Calculated properties

Measurements on GaTe0.5Se0.5 (alloy, monoclinic, C2/m) find a band gap of 1.8 eV (nanostructure, photoluminescence). When ordered GaTe0.5Se0.5 in Ima2 (biaxially strained by -1.5% in the (001) plane) is calculated with evGW0@r2SCAN, the calculated band gap is 0.62 eV.

When the V-Pd-Zn compound V2Pd3Zn in P4/mmm is calculated with GGA-PBEsol, the energy of formation is -0.33 eV/atom.

When C8O4Te2 in Pca21 is calculated with rVV10, the lowest optical phonon at the zone centre (negative if imaginary) is 23.88 cm⁻¹.

We ran r2SCAN+D3(BJ) on ordered PtS1.6Se0.4 in P-3m1 (+1% [1-100] uniaxial strain) and found that its energy relative to the unstrained cell is 0.945 meV/atom and its uniaxial stress, positive in tension is 1.579 GPa.

When potassium palladium hydride (K2PdH6) in Fm-3m is calculated with HSE06, the calculated band gap is 4.46 eV.

When Ru2Ni6Si3Ge in Pm (biaxially strained by +1% in the (100) plane) is calculated with r²SCAN, the volume is 11.8 Å³/atom.

We ran r2SCAN+D4 on ZnAs2Te in R3m (+1% biaxial strain in the (0001) plane) (remark: doubtful) and found that its mean electron mass is 0.24 m_e.

When In3Ga4P3As4 in R3m is calculated with PET-OMat-S (machine-learned potential), the shear modulus (Hill average) is 33.10 GPa, the Young's modulus (Hill average) is 83.28 GPa, the elastic constant C11 is 104.6 GPa, the elastic constant C12 is 34.20 GPa, the elastic constant C13 is 29.64 GPa and the elastic constant C33 is 120.7 GPa.

When gallium aluminum antimonide (Ga5Al2Sb7) in I-4m2 is calculated with r²SCAN, the volume is 29.1 Å³/atom.

We ran SCAN on tin hafnium bromide (SnHfBr6) in C2/m (remark: doubtful: it includes the strain energy of another functional's geometry) and found that its energy of formation is -1.39 eV/atom.

We ran r²SCAN on GeSnSTe in R3m (remark: doubtful) and found that its hole mass (harmonic mean over directions) is 0.376 m_e.

When the V-Mo compound VMo2 in I4/mmm is calculated with GGA-PBEsol, the volume is 14.4 Å³/atom.

When AgH4WNSe4 in I-4 is calculated with rev-vdW-DF2, the hole mass (harmonic mean over directions) is 0.990 m_e and the median energy of the optical transitions is 3.402 eV.

When Tb2O2Se (terbium oxyselenide) in I4/mmm is calculated with GGA-PBEsol, the density is 8.287 g/cm³, the mean distance to the nearest neighbour is 2.425 Å, the lattice constant a is 3.791 Å, the lattice constant c is 11.96 Å and the mean distance from the Se site to its 22 nearest neighbours is 3.535 Å.

We ran r²SCAN on the Pt-Pd-Ni compound Pt4PdNi in Cmmm and found that its net moment is 0.33 μB/atom.

When the Au-Al compound Au5Al in P4/mmm (biaxially strained by +1.6% in the (001) plane) is calculated with MS0, the calculated band gap is 0.00 eV.

When RhSn2 in Pnma is calculated with r²SCAN, the longest distance from Sn to its first shell of neighbours is 3.576 Å.

When InSbSSe2 in P3m1 (+1% [11-20] uniaxial strain) is calculated with rev-vdW-DF2, the onset of strong absorption (10 per μm) is 1.499 eV, the reflectance at 589 nm is 43.60 %, the refractive index at 589 nm is 3.900, the extinction coefficient at 589 nm is 1.911, the refractive index at 193 nm is 1.193 and the extinction coefficient at 193 nm is 1.577.

We ran r2SCAN+D3(BJ) on H4Hg2As2BrCl in Pmm2 (remark: doubtful) and found that its hole mass (harmonic mean over directions) is 0.761 m_e.

We ran LDA on the Ir-Pt compound Ir2Pt in P-3m1 and found that its elastic Debye temperature is 380.9 K.

We ran PET-OMAD-S (machine-learned potential) on the Ir-Hg compound Ir7Hg in Fm-3m and found that its bulk modulus is 305 GPa.

Measurements on C15H7Cl2N4O2 (P21/c) find a = 6.872 Å (single crystal, 293 K, single-crystal X-ray diffraction, on the paper's own axes). We ran r2SCAN+D3(BJ) on C15H7Cl2N4O2 in P21/c (under an applied pressure of 1 GPa) and found that its lattice constant a is 6.471 Å, its lattice constant b is 9.961 Å, its lattice constant c is 20.49 Å, its density is 1.785 g/cm³, its mean distance to the nearest neighbour is 1.216 Å and its shortest distance from O to its first shell of neighbours is 1.233 Å.

We ran r2SCAN+D3(BJ) on GeCl3 in R-3 and found that its volume is 29.8 Å³/atom.

When yttrium nickel aluminum germanide (Y2Ni4AlGe3) in P-4m2 is calculated with SevenNet-0 (machine-learned potential) (remark: without LO-TO splitting), the top optical phonon is 305 cm-1.

We ran HSE06 on Pd4Pt4Si3Ge in I4mm and found that its energy of formation is -0.77 eV/atom.

When the Co-Ni-Al compound Co2NiAl5 in R-3m (under an applied pressure of 4.5 GPa) is calculated with GGA-PBEsol, the density of states within about 0.2 eV of the Fermi level is 0.818 states/eV per atom, the spin polarisation near the Fermi level is -45.36 % and the largest spin moment on one atom is 1.193 μB.

We ran SevenNet-0 (machine-learned potential) on Na2NbVS4 in P-6m2 and found that its shear modulus (Hill average) is 33.55 GPa, its Young's modulus (Hill average) is 84.53 GPa, its elastic constant C11 is 106.9 GPa, its elastic constant C12 is 44.34 GPa, its elastic constant C13 is 25.30 GPa and its elastic constant C33 is 124.1 GPa.

We ran SevenNet-0 (machine-learned potential) on Ti2Pd2Co2ZnAl in P-4m2 and found that its bulk modulus is 157 GPa.

In the lab, GeSb4Te7 (amorphous) shows an optical gap of 0.5 eV (film, optical transmission). We ran LDA on hexagonal GeSb4Te7 in P-3m1 (+3% shear strain between [0001] and [1-100]) and found that its calculated band gap is 0.21 eV.

When the Mg-Y-Sn compound Mg3Y4Sn in R-3m is calculated with WC, the density of states within about 0.2 eV of the Fermi level is 0.786 states/eV per atom.

Experiment gives PtFe (P4/mmm) an ordered moment of 2.8 μB (for Fe, by neutron diffraction, on a bulk sample). When L10-ordered PtFe (biaxially strained by +0.8% in the (001) plane) is calculated with GGA-PBEsol (remark: not the ground state), the density of states within about 0.4 eV of the Fermi level is 1.167 states/eV per atom, the largest spin moment on one atom is 2.924 μB, the energy relative to the unstrained cell is 1.398 meV/atom and the mean in-plane stress, positive in tension is 2.540 GPa.

We ran r²SCAN on KCrO2 (potassium chromite) in C2/m and found that its largest spin moment on one atom is 2.830 μB.